Computed values

formula, space group, case, theory, result, lab value
K2VPbAs2, Ibam, -, DFT (PBE), volume 30.4 Å³/atom, -
β-CdH2O2, -, -, r²SCAN+rVV10, hole mass (harmonic mean over directions) 1.137 m_e; shear modulus (Hill average) 27.24 GPa; Young's modulus (Hill average) 70.70 GPa; elastic constant C11 123.4 GPa; elastic constant C12 61.02 GPa, -
BiAsSe2Te, -, isolated sheet, DFT (PBE), lattice constant a 4.078 Å; mean distance to the nearest neighbour 2.824 Å; height between the outermost atoms 7.065 Å, -
ordered MoS0.75Se1.25, No. 156, ε_biax = -0.8% in the (0001) plane, PBE+D3(BJ), volume 18.5 Å³/atom, -
GaScO3, No. 161, -, MS2, volume 10.7 Å³/atom, -
gray Se, -, -, PET-MAD-S 1.6+D3(BJ) (machine-learned potential), volume 27.6 Å³/atom, volume = 27.10 Å³/atom (diffraction)
PtWSe2Te2, No. 10, -, optB88-vdW, bulk modulus 34 GPa, -
FeMnCl4, -, isolated sheet, hybrid DFT (HSE06), magnetic moment 1.50 μB/atom, -
LaPtBi, F-43m, on the lattice of LuPtBi, DFT (PBE), theoretical band gap 0.33 eV, -
Ga7P2As5, No. 160, -, DFT-LDA, hole mass (harmonic mean over directions) 0.106 m_e, -
EuGeN2, No. 156, -, DFT (PBEsol), volume 15.4 Å³/atom, -
Cu3O4, No. 141, -, DFT (PBEsol), volume 10.2 Å³/atom, -
CdHgZn2S4, P3m1, -, DFT (PBE), lowest optical phonon at the zone centre (negative if imaginary) 25.01 cm⁻¹, -
Hf2LaKO6, No. 38, -, DFT (PBE), volume 13.9 Å³/atom, -
BaGdGa, Pnma, -, PBE+U, formation energy -0.29 eV/atom, -
Ni2WTiSi4, No. 10, at a pressure of 8 GPa, DFT (PBE), density of states within about 0.2 eV of the Fermi level 0.461 states/eV per atom, -